{"compound": "ordered Sc0.5Al0.5N", "space_group": "C2/m", "method": "PBEsol", "V/N [Å3/atom]": 11.5}
{"compound": "La2Mn3Ir3Ge4", "space_group": "P2/m", "system": "ε_biax = -1.5% in the (001) plane", "method": "PBEsol", "V/N [Å3/atom]": 16.5}
{"compound": "zinc-blende GaP", "space_group": "F-43m", "experiment": "volume 20.24 Å³/atom (diffraction)", "method": "PET-OMat-S (machine-learned potential)", "V/N [Å3/atom]": 20.9}
{"compound": "Sc2CO", "space_group": "R-3m", "method": "PBEsol", "V/N [Å3/atom]": 11.7}
{"compound": "CoMn", "space_group": "R-3m", "method": "PET-OMat-S (machine-learned potential)", "V/N [Å3/atom]": 10.4}
{"compound": "ordered Na2MgSe0.5S1.5", "space_group": "Fmm2", "system": "+3% uniaxial strain parallel to [010]", "method": "PBEsol", "V/N [Å3/atom]": 25.6}
{"compound": "KBiO2", "space_group": "R-3m", "system": "at 5 GPa", "experiment": "KBiO2 (C2/c) at ambient pressure: volume 18.92 Å³/atom (diffraction)", "method": "PBE", "V/N [Å3/atom]": 16.9}
{"compound": "Al2NP", "space_group": "P-4m2", "method": "MACE-MPA-0 (machine-learned potential)", "V/N [Å3/atom]": 14.8}